We ran HSE06+D3 on mercury molybdenum telluride (HgMo2Te4) (No. 164) and found that its cell volume per atom is 23.6 Å^3/atom.
We ran r2SCAN on aluminum rhodium oxide (AlRhO2) (No. 166) and found that its cell volume per atom is 10.1 Å^3/atom.
We ran r2SCAN on yttrium zirconium nitride (YZrN2) (No. 129) and found that its cell volume per atom is 13.2 Å^3/atom.
When K2InHF2S2 (No. 20) is calculated with r²SCAN+rVV10, the cell volume per atom is 19.1 Å^3/atom.
We ran r²SCAN+rVV10 on terbium bromide (Tb2Br3) (No. 12) and found that its cell volume per atom is 29.4 Å^3/atom.
We ran r2SCAN on Ti31N38 (P-4m2) and found that its cell volume per atom is 11.4 Å^3/atom.
When L12 GaPt3 is calculated with r2SCAN, the cell volume per atom is 14.9 Å^3/atom. In experiments on GaPt3 (P4/mbm), the volume is 14.76 Å³/atom (diffraction).
When KCu5Si3 (Cmcm) is calculated with r2SCAN, the cell volume per atom is 15.6 Å^3/atom.
When Ca5TlGe9O24 (No. 1) is calculated with r2SCAN, the cell volume per atom is 11.8 Å^3/atom.
When AlCa2O3Cl (No. 129) is calculated with r²SCAN+rVV10, the cell volume per atom is 13.4 Å^3/atom.
When Cu4TiPo4 (No. 215) is calculated with r2SCAN, the cell volume per atom is 26.2 Å^3/atom.
We ran r2SCAN on Ta4Ir4Sr4Ba3RbO24 (No. 215) and found that its cell volume per atom is 12.9 Å^3/atom.
When YBi2I3 (P31m) is calculated with r²SCAN+rVV10, the cell volume per atom is 50.2 Å^3/atom.
We ran r2SCAN on YNa2IO6 (No. 14) and found that its cell volume per atom is 12.5 Å^3/atom.
We ran r2SCAN on TaSr2O3N (No. 71) and found that its cell volume per atom is 14.7 Å^3/atom.
We ran PBEsol on LiCaCuAl (F-43m) and found that its cell volume per atom is 17.6 Å^3/atom.